DFT results

Calculations on TaNbW2Se8 (#65) with PET-OMAD-S (machine-learned potential) yield a lowest ω_opt(Γ) (< 0 if imaginary) of 15.40 cm-1. With DFT-r2SCAN, we obtain for CaAl2ZrO6 (#123) a ΔHf of -3.22 eV/atom. With PET-OMAD-S (machine-learned potential), we obtain for SnGeS2 (#123) a compression modulus of 68 GPa. In the lab, unstrained Sb (amorphous) shows a band gap of 0.1 eV. With DFT-PBEsol, we obtain for gray antimony (Sb) (ε_biax = +2.25% in the (11-20) plane) a calculated bandgap of 0.00 eV. With DFT (LDA), we obtain for a two-dimensional (2D) nanosheet of Sb2Se2Te (biaxial strain ε∥ = +0.8%) (remark: doubtful) an EA of 5.08 eV. Calculations on Zr3VC4 (#221) (ε_biax = +1% in the (110) plane) with PET-OMat-S (machine-learned potential) yield a V/N of 12.3 Å3/atom. With DFT-PBEsol, we obtain for Hf5Ti3N8 (C2/m) (+1.8% shear strain between [010] and [001]) an average nearest-neighbor distance of 2.173 Å, a shortest Ti–neighbor distance in the first coordination shell of 2.159 Å and a maximum first-shell Ti–neighbour separation r_max of 2.197 Å. With DFT-r2SCAN, we obtain for TiAu2 (#139) a density of states within about 0.2 eV of the Fermi energy of 0.457 states/eV per atom, a mean Fermi speed of 3.289 10⁵ m/s, a spin polarization near the Fermi level of 44.92 % and a largest single-site spin moment (m_max) of 0.439 μB. With DFT-PBE, we obtain for SnC (tin carbide) (#186) a calculated bandgap of 0.78 eV. Calculations on HfZrCN (P4/mmm) with PET-MAD-S 1.6 (machine-learned potential) yield a c44 of 139.0 GPa, a Poisson's ratio νH in the Hill approximation of 0.197, a polycrystalline longitudinal elastic wave velocity vl of 6.532 km/s, a transverse elastic wave velocity in the polycrystal of 4.011 km/s and a ΘD (elastic) of 570.2 K. With DFT-PBEsol, we obtain for RuNi2Cd (#225) a ΔHf of 0.32 eV/atom. With DFT-PBEsol, we obtain for Ti5CN4 (#87) a V/N of 9.4 Å3/atom. Measurements on unstrained GeBi4Te7 (layered, alternating Bi2Te3 quintuple and GeBi2Te4 septuple layers, PbBi4Te7 type, P-3m1) find a band gap of 0.17 eV (single crystal, 23 K, ARPES). With DFT (LDA), we obtain for GeBi4Te7 (#164) (ε_biax = -1.5% in the (0001) plane) a calculated Eg^dir of 0.472 eV. Calculations on a two-dimensional (2D) nanosheet of SnPtSe2S2 (biaxial strain ε∥ = +3%) with DFT-PBEsol yield an EA of 4.77 eV. With DFT-PBE, we obtain for Cs2SnBr3I3 (#42) (ε_biax = +1.2% in the (100) plane) a V/N of 44.9 Å3/atom. With DFT-r2SCAN, we obtain for HfZrTiSe6 (#156) (remark: doubtful) a density of states within about 0.2 eV of the Fermi energy of 0.380 states/eV per atom. As measured, unstrained NaF (Fm-3m) has a band gap of 11.9 eV. With GW (G₀W₀@PBE), we obtain for rock-salt sodium fluoride (under +4.5% shear between [001] and [110]) a calculated Eg^dir of 10.21 eV. Calculations on tetragonal lead titanium oxide (#99) (ε_biax = +2.4% in the (001) plane) with DFT-PBEsol yield a strain energy of 8.126 meV per atom. With DFT-PBE, we obtain for CoAg2Cu (#187) (ε_biax = +0.5% in the (0001) plane) a V/N of 14.9 Å3/atom. Calculations on TiTaC2 (#123) with revPBE yield a ΔHf of -0.86 eV/atom. Calculations on Ta3NbV2N6 (#150) (ε_biax = -0.8% in the (0001) plane) with DFT-PBE yield a V/N of 10.6 Å3/atom. With PET-OMat-S (machine-learned potential), we obtain for NbV3O8 (#65) (under +4.5% shear between [001] and [100]) a strain energy of 6.662 meV per atom and a shear stress component of 4.399 GPa. With MACE-MPA-0 (machine-learned potential), we obtain for Na2Li2OTe (#166) a ΔHf of -0.96 eV/atom. Calculations on MnFe3B4 (#6) with PET-OMat-S (machine-learned potential) yield a compression modulus of 238 GPa. With SCAN, we obtain for a two-dimensional (2D) nanosheet of TlI (thallous iodide) (biaxial strain ε∥ = +1.5%) a calculated bandgap of 3.13 eV. With DFT-PBEsol, we obtain for stannite copper magnesium tin selenide a ΔHf of -0.49 eV/atom. With DFT-PBEsol, we obtain for Ag2CuSn (#156) a V/N of 17.5 Å3/atom. Calculations on Li3TlCr2F12 (#147) with PBE+U yield a magnetic moment per atom of 0.33 μ_B/atom. With SevenNet-l3i5 (machine-learned potential), we obtain for NaCuO (#139) (ε_biax = -1.5% in the (100) plane) a strain energy of 1.580 meV per atom and an average of the two in-plane principal stresses (tension taken as positive) of -1.106 GPa. With DFT-r2SCAN, we obtain for InCuO (#111) a density of states within about 0.4 eV of the Fermi energy of 0.392 states/eV per atom. Measurements on Ga0.5In0.5As (alloy, F-43m) find a band gap of 0.72 eV (polycrystal, 300 K, direct, n = 5e16 to 2.5e18 cm-3, photoconductivity). Calculations on InGaAs2 (#156) with DFT-HSE06 yield a calculated Eg^dir of 0.469 eV. Calculations on a sheet of ZrSnS2Se2 (-1% biaxial strain in its plane) with PET-MAD-S 1.6 (machine-learned potential) yield a strain energy of 2.146 meV per atom and a mean normal membrane stress (tension positive) of -0.853 N/m.